According to r²SCAN, zinc metagermanate ilmenite (-2.25% biaxial strain parallel to (11-20)) has a c lattice constant of 13.55 Å, a mass density of 6.415 g/cm^3, a mean NN distance of 1.882 Å, a minimum distance from O to its nearest neighbors of 1.849 Å, a maximum distance from O to its first-shell neighbors of 1.996 Å and a strain along the (11-20) plane normal of 1.692 %. In the lab, ZnGeO3 (ilmenite type, high-pressure phase, R-3) shows a = 4.957, c = 13.86 Å.
According to SG4, ScYTe (P4/nmm) has a density of states within about 0.2 eV of the Fermi energy of 0.913 states/eV per atom, a Voigt–Reuss–Hill shear modulus of 37.61 GPa, an isotropic Young's modulus in the Voigt–Reuss–Hill (VRH) scheme of 96.73 GPa, a c11 of 103.1 GPa, a c12 of 70.13 GPa and a c13 of 50.76 GPa.
According to r²SCAN, Pu3Al (P4mm) (+3.6% biaxial strain in the (001) plane) has a density of states within about 0.4 eV of the Fermi energy of 1.407 states/eV per atom and a largest single-site spin moment (m_max) of 4.534 μB.
At the r²SCAN level, manganese(II) nitride (I4/mmm) (remark: not the ground state) shows a density of states within about 0.2 eV of the Fermi energy of 0.555 states/eV per atom, a spin polarization ratio near the Fermi energy of 7.22 % and a largest single-site spin moment (m_max) of 3.134 μB. Experiment gives it an ordered moment of 3.4 μB (for Mn, 11 K, neutron powder diffraction).
According to HSE06+D3(BJ), Ti2SiAsTe2 (P-4m2) has an atomic volume of 18.9 Å³ per atom.
According to r²SCAN, Pd9AuSn2 (P4/mmm) has a lowest Γ-point phonon frequency excluding acoustic modes (imaginary reported as negative) of 60.43 cm-1.
According to rMS-RPBEl, Si2Ge (P63/mmc) (remark: doubtful: it includes the strain energy of another functional's geometry) has a formation energy per atom of 0.56 eV/atom.
According to PET-OMat-S (machine-learned potential), FeMnNbSc (F-43m) has a polycrystalline longitudinal elastic wave velocity vl of 5.788 km s⁻¹, a S-wave velocity of the polycrystalline material of 2.941 km s⁻¹ and a Debye temperature (elastic) of 400.8 K.
According to r²SCAN, gallium oxide (C2/m) has a CBM effective mass of 0.27 m_0. When Ga2O3 (β, C2/m) is measured, the electron mass is 0.28 m_e.
According to EAM (force field), Mo3WTa (Cm) (-2.4% biaxial strain parallel to (001)) has an E_strained − E_unstrained of 26.08 meV per atom and an average in-plane normal stress (+ tensile, − compressive) of -10.92 GPa.
According to rev-vdW-DF2, VTa2S6 (P-31m) has a net magnetic moment μ of 0.15 μB per atom.
According to r2SCAN+rVV10, Nb2Zr2B3 (C2/m) has an atomic volume of 15.1 Å³ per atom.